Calculated properties

| formula | symmetry | case | theory | remark | result | lab value |
|---|---|---|---|---|---|---|
| ordered CdS$_{0.5}$Se$_{0.5}$ | P3m1, #156 | -4.5% biaxial strain in the (0001) plane | Stillinger-Weber (force field) | - | elastic strain energy 44.41 meV/atom; mean biaxial stress (tension positive) -6.273 GPa | - |
| SnHfO$_4$ | Cmmm, #65 | -1.5% uniaxial strain along [010], other dimensions held | GGA-PBE | - | lowest optical phonon frequency at Γ (imaginary shown as negative) 114.3 cm^-1 | - |
| GeBi$_2$Te$_4$ | R$\bar{3}$m, #166 | at 4 GPa | r2SCAN+rVV10 | - | volume 29.8 A^3/atom | GeBi2Te4 (R-3m) at ambient pressure: volume = 29.61 Å³/atom (diffraction) |
| aluminum oxychloride | Pmmn, #59 | - | optB88-vdW | - | polycrystalline shear modulus in the Voigt-Reuss-Hill approximation 38.32 GPa; VRH-averaged elastic modulus E 92.73 GPa; polycrystalline Poisson's ratio ν (Hill average) 0.210 | - |
| ordered W$_{0.5}$Mo$_{0.5}$Te$_2$ | Cm, #8 | - | PBE+D3(BJ) | - | volume 24.4 A^3/atom | - |
| SnTiBa$_2$O$_6$ | P4mm, #99 | - | GGA-PBEsol | doubtful: it includes the strain energy of another functional's geometry | ΔE$_f$ -2.74 eV atom⁻¹ | - |
| MoTaHfC$_3$ | C2/m, #12 | - | GGA-PBE | - | ΔE$_f$ -0.54 eV atom⁻¹ | - |
| Zr$_2$SrBaO$_6$ | P4/mmm, #123 | - | PET-OMAD-S (machine-learned potential) | - | volume 14.3 A^3/atom | - |
| NbSr$_2$LaO$_6$ | P4/mmm, #123 | - | SevenNet-0 (machine-learned potential) | - | lowest optical phonon frequency at Γ (imaginary shown as negative) -279.0 cm^-1 | - |
| In$_4$ZnSiN$_6$ | Cm, #8 | - | GGA-PBE | - | lattice constant a 5.913 angstrom; b 10.30 angstrom; unit-cell parameter c 5.531 angstrom; D$_{calc}$ 6.281 g/cm³; average nearest-neighbor distance 1.960 angstrom; conventional unit cell angle β 90.05 deg | - |
| HfSi$_5$Ge$_5$C | Cm, #8 | - | LAK | doubtful: it includes the strain energy of another functional's geometry | ΔE$_f$ 0.10 eV atom⁻¹ | - |
| ordered Cd$_{0.5}$Zn$_{0.5}$O | P$\bar{4}$m2, #115 | +1.2% biaxial strain in the (001) plane | PET-MAD-S 1.6 (machine-learned potential) | - | lowest optical phonon frequency at Γ (imaginary shown as negative) 105.4 cm^-1 | - |
| GeTi | Pm-3m | - | PET-OMAD-S (machine-learned potential) | - | volume 15.7 A^3/atom | - |
| ReWS$_3$Se | P3m1, #156 | - | r2SCAN+rVV10 | doubtful: it includes the strain energy of another functional's geometry | ΔE$_f$ -0.60 eV atom⁻¹ | - |
| ordered GaAs$_{0.75}$P$_{0.25}$ | Cm, #8 | -1% biaxial strain in the (001) plane | PET-MAD-S 1.6 (machine-learned potential) | - | volume 21.9 A^3/atom | - |
| sphalerite zinc telluride | - | - | Stillinger-Weber (force field) | - | volume 28.4 A^3/atom | volume = 28.22 Å³/atom (diffraction) |
| pyrochlore Mo$_2$Gd$_2$O$_7$ | - | +0.5% uniaxial strain along [001] | GGA-PBEsol | - | total magnetic moment per atom 1.64 Bohr magnetons per atom | unstrained Mo2Gd2O7 (cubic pyrochlore, Fd-3m): saturation moment per atom = 1.436 μB (powder, 2.5 K, magnetisation) |
| AlGa3P3As | Cm | - | GGA-PBE | - | ΔE$_f$ -0.44 eV atom⁻¹ | - |
| AlTlNi$_2$ | P4/mmm, #123 | - | DFT-LDA | - | lowest optical phonon frequency at Γ (imaginary shown as negative) -34.77 cm^-1 | - |
| HfZrSe4 | - | sheet, +1.6% biaxial strain in its plane | PET-OMat-S (machine-learned potential) | - | elastic strain energy 4.876 meV/atom; average in-plane stress (tensile positive) 1.138 N/m | - |
| GeSi2N4 | P21/m | -0.5% uniaxial strain along [001] | GGA-PBE | - | longest N bond length in the first coordination shell 1.865 angstrom; average lateral strain 0.142 % | - |
| InScSi$_2$O$_7$ | C2/c, #15 | - | MACE-MPA-0 (machine-learned potential) | - | bulk modulus B 150 GPa | - |
| ordered SnS$_{0.25}$Se$_{0.75}$ | Pm, #6 | - | rev-vdW-DF2 | doubtful | harmonic mean of the directional hole effective masses 0.394 m₀ | - |
| Sn$_3$WSe$_3$Te$_5$ | P3m1, #156 | - | rev-vdW-DF2 | - | volume 27.3 A^3/atom | - |